Simulation summary

LiMgVO₄ [Cmcm, no. 63] / PBE0 / volume 10.7 Å³ per atom [experiment: volume 10.80 Å³/atom (293 K, diffraction)]
rock-salt SnTe [Fm-3m] / OFR2 / bulk modulus 49 GPa [experiment: bulk modulus 43.5 GPa (cubic, 300 K)]
Ba₂B₁₀O₁₇ [P1̄, no. 2] / AM05 (remark: it relaxed far from the starting structure) / volume 11.0 Å³ per atom [experiment: volume 10.64 Å³/atom (296 K, diffraction)]
Sr₂CuO₂Cl₂ [I4/mmm, no. 139] / B3LYP / theoretical band gap 2.55 eV [experiment: optical gap 2.0 eV (roughly, at the peak of the charge-transfer exciton, at an unstated temperature, from the optical absorption spectrum)]
tetragonal ZrO₂ / r2SCAN0 (remark: of the electrons alone, at long wavelengths) / refractive index 2.13 / birefringence 0.0960 [experiment: ZrO2 (phase not stated): size of the birefringence 0.07; ZrO2 (tetragonal, P42/nmc): refractive index 2.05 (film, visible region, approximate)]
C15 LaPt₂ [Fd3̄m, no. 227] / r2SCAN+D3 / net magnetic moment 0.00 μB per atom
Na2O2 [P-62m] / vdW-DF-cx / formation energy -1.14 eV per atom [experiment: formation enthalpy -504.6 kJ/mol (298 K)]
Ru₃Sn₇ [Im3̄m, no. 229] / AM05 / lattice constant a 9.327 Å [experiment: a = 9.351 Å (Ir3Sn7 type (D8f))]